rhombohedral COS (R3m) / hybrid DFT (HSE06) / calculated band gap: 5.91 eV
Ag3VO4 (R3c) / hybrid DFT (HSE06) / calculated band gap: 2.36 eV
trigonal GdBiO3 (P3m1) / DFT (r2SCAN) / calculated band gap: 3.15 eV [observed: GdBiO3 (fluorite-type cubic, Fm-3m): band gap = 2.25 eV (powder, UV-Vis diffuse reflectance)]
TlYF6 (Amm2) / hybrid DFT (HSE06) / calculated band gap: 4.49 eV
monoclinic La2NiRhO6 (P21/m) / r2SCAN+U / calculated band gap: 0.19 eV
Sn3WO6 (R3m) / DFT (r2SCAN) / calculated band gap: 2.58 eV
triclinic RbTl2SbF6 (P1) / r2SCAN+rVV10 / calculated band gap: 4.06 eV
trigonal K2TeO3 (P-3) / hybrid DFT (HSE06) / calculated band gap: 4.74 eV
cubic Rb2TaBr6Cl (Fd-3m) / hybrid DFT (HSE06) / calculated band gap: 3.02 eV
hexagonal Tl4TaS4I (P63) / hybrid DFT (HSE06) / calculated band gap: 2.60 eV
orthorhombic Na2PdS2 (Cmc21) / hybrid DFT (HSE06) / calculated band gap: 2.03 eV
LiZn2GaO4 (Pc) / r2SCANh / calculated band gap: 3.42 eV
rhombohedral Ag3AsSe3 (R3c), start: r²SCAN / GW (G₀W₀@r2SCAN) / calculated band gap: 1.63 eV
monoclinic AuF5 (C2/c) / r2SCAN+rVV10 / calculated band gap: 0.00 eV
chalcopyrite CuAlS2 / hybrid DFT (HSE06) / calculated band gap: 3.16 eV [observed: band gap = 3.5 eV (chalcopyrite)]
rhombohedral Sc3CNF2 (R3m) / hybrid DFT (HSE06) / calculated band gap: 1.19 eV